In experiments on ZrTiO4 (orthorhombic alpha-PbO2 type, disordered, Pbcn), the formation enthalpy is -2015 kJ/mol, or -3.481 eV/atom (powder, 298 K, oxide-melt solution calorimetry with tabulated oxide enthalpies). At the GGA-PBE level, ZrTiO4 (space group R-3m) shows a formation energy per atom of -3.0 eV/atom.

According to PET-OMat-S (machine-learned potential), TaVCSi (space group R3m) has a formation energy per atom of -0.4 eV/atom.

According to SevenNet-l3i5 (machine-learned potential), monoclinic In₂Sb₂AlP₅ (space group Cm) (remark: doubtful: it relaxed to a cell whose proportions differ from the given one's by over 8%) has a formation energy per atom of -0.1 eV/atom.

At the GGA-PBEsol level, cubic perovskite BiAlO₃ shows a formation energy per atom of -2.2 eV/atom.

According to SevenNet-0 (machine-learned potential), CuAl2-type Ta₂Ni has a formation energy per atom of -0.3 eV/atom.

According to GGA-PBEsol, Sr2GeMnO6 (space group P-3m1) (remark: not the ground state) has a formation energy per atom of -2.3 eV/atom.

According to GGA-PBE, hexagonal Pt₂Sn₃ (space group P6₃/mmc) (remark: doubtful: it includes the strain energy of another functional's geometry) has a formation energy per atom of -0.5 eV/atom.

At the GGA-PBEsol level, GaAl3P4 (space group Pmm2) shows a formation energy per atom of -0.2 eV/atom.

At the GGA-PBEsol level, monoclinic W₂MoSi₆ (space group C2/m) shows a formation energy per atom of -0.5 eV/atom.

According to GGA-PBE, monoclinic InAl₃Sb₄ (space group Pm) has a formation energy per atom of -0.1 eV/atom.

At the rVV10 level, monoclinic Nb₄SeTe₇ (space group Pm) shows a formation energy per atom of -0.4 eV/atom.

According to r²SCAN, hexagonal Co₃Pd (space group P6̄m2) (remark: doubtful: it includes the strain energy of another functional's geometry) has a formation energy per atom of 0.1 eV/atom.

As measured, SnO2 (rutile, P42/mnm) has a formation enthalpy of -138.8 kcal/mol, or -2.006 eV/atom. At the PBE+D3 level, trigonal stannic oxide (space group P3̄m1) (remark: doubtful: it includes the strain energy of another functional's geometry) shows a formation energy per atom of -1.5 eV/atom.

At the LDA level, trigonal BaSiCO (space group P3m1) shows a formation energy per atom of 0.0 eV/atom.

At the r²SCAN level, Li2NbTaSe6 (space group R-3) (remark: doubtful: it includes the strain energy of another functional's geometry) shows a formation energy per atom of -0.9 eV/atom.

According to GGA-PBE, tetragonal Sm₂Fe₂In (space group P4/mbm) has a formation energy per atom of -0.1 eV/atom.

At the PET-MAD-S 1.6 (machine-learned potential) level, rhombohedral In₄Au₃P₇ (space group R3m) shows a formation energy per atom of 0.0 eV/atom.

At the GGA-PBEsol level, Rb2AuCuO4 (space group Amm2) shows a formation energy per atom of -0.9 eV/atom.

According to GGA-PBE, hexagonal PbZnSe₂ (space group P6₃mc) (remark: doubtful: it includes the strain energy of another functional's geometry) has a formation energy per atom of -0.5 eV/atom.

According to GGA-PBE, rhombohedral ErHoCoAl₅ (space group R3m) has a formation energy per atom of -0.3 eV/atom.

According to PET-OMat-S (machine-learned potential), Ag2MnGeTe4 (space group I-42m) (remark: not the ground state) has a formation energy per atom of 0.1 eV/atom.

At the GGA-PBE level, trigonal GeSi₁₁ (space group P3m1) (remark: doubtful: it includes the strain energy of another functional's geometry) shows a formation energy per atom of 0.0 eV/atom.

According to PET-MAD-S 1.6 (machine-learned potential), tetragonal NbTaC₂ (space group P4/mmm) has a formation energy per atom of -0.7 eV/atom.

At the MACE-MPA-0 (machine-learned potential) level, AgAlO2 (space group R-3m) shows a formation energy per atom of -2.0 eV/atom.